{"compound": "tetragonal BaLaS₂F", "space_group": "P4/nmm", "system": "under biaxial strain of +1% in the (100) plane, other dimensions fixed", "method": "r²SCAN+D4", "strain energy per atom [meV/atom]": 2.014, "avg. in-plane stress (+ = tension) [GPa]": 1.219}
{"compound": "orthorhombic Cs₂PtCl₂Br₂", "space_group": "Pmm2", "system": "(001) in-plane biaxial strain of -2%", "method": "r2SCAN meta-GGA", "remark": "without LO-TO splitting", "highest optical phonon frequency at Γ [cm^-1]": 302}
{"compound": "BaZrN2", "space_group": "P4/nmm", "method": "HSE06 hybrid DFT", "calculated band gap [eV]": 2.09, "experiment": "band gap 1.97 eV (polycrystal, optical absorption edge)"}
{"compound": "tetragonal Ba₂CuAuO₄", "space_group": "P4/mmm", "system": "(100) in-plane biaxial strain of -3%", "method": "SevenNet-0 (machine-learned potential)", "lowest zone-center optical phonon frequency (negative if imaginary) [cm^-1]": 55.74}